Calculated properties

Formula & Space group & System & Functional & Result & measured \\
\hline
ordered GaSb$_{0.75}$P$_{0.25}$ & P$\bar{4}$3m & - & MACE-MPA-0 (machine-learned potential) & lowest ω$_{opt}$(Γ) (< 0 if imaginary) 59.96 cm^-1 & - \\
RbO$_4$I & I4$_1$/a & - & PBE & volume 20.6 A^3/atom & volume 19.04 Å³/atom (diffraction) \\
ε-InSe & P$\bar{6}$m2 & - & RPBE+D3 & volume 30.3 A^3/atom & - \\
Gd$_3$CoPd$_2$Ga$_3$ & P$\bar{6}$ & - & PBE+U & enthalpy of formation -0.69 eV per atom & - \\
CdMnCl$_4$ & - & isolated sheet, +3.6% in-plane biaxial strain & PBE & net magnetic moment μ 0.83 μB per atom & - \\
wurtzite GaP & P63mc & +1.6% biaxial strain in the (10-10) plane, other dimensions held & PBEsol & calculated energy band gap 1.21 eV & GaP (P63mc): band gap 2.19 eV (nanostructure, film, 10 K, photoluminescence excitation) \\
Ca$_2$AgSn & Amm2 & - & PBEsol & volume 26.8 A^3/atom & - \\
NbMoTe$_4$ & P$\bar{6}$m2 & +3.6% equibiaxial strain in (0001), other strain components zero & vdW-DF-cx & density of states within about 0.2 eV of the Fermi energy 0.549 states/eV per atom & - \\
anatase TiO$_2$ & I4$_1$/amd & ε$_{biax}$ = +2% in the (001) plane & GW (G0W0@PBE) & calculated minimum direct band gap 3.821 eV & unstrained TiO2 (anatase, I41/amd): smallest direct gap 3.5 eV \\
Pt$_2$Pd$_2$GeNi & Pmmm & - & PBEsol & net magnetic moment μ 0.17 μB per atom & - \\
Hf$_2$ZrSnSe$_8$ & I$\bar{4}$2m & - & PET-MAD-S 1.6 (machine-learned potential) & volume 24.3 A^3/atom & - \\
Ta$_2$O$_5$ & Pmmn & ε$_{biax}$ = -1% in the (001) plane & PBE & strain-induced change in total energy 4.656 meV/atom; mean in-plane stress (negative in compression) -4.849 GPa & - \\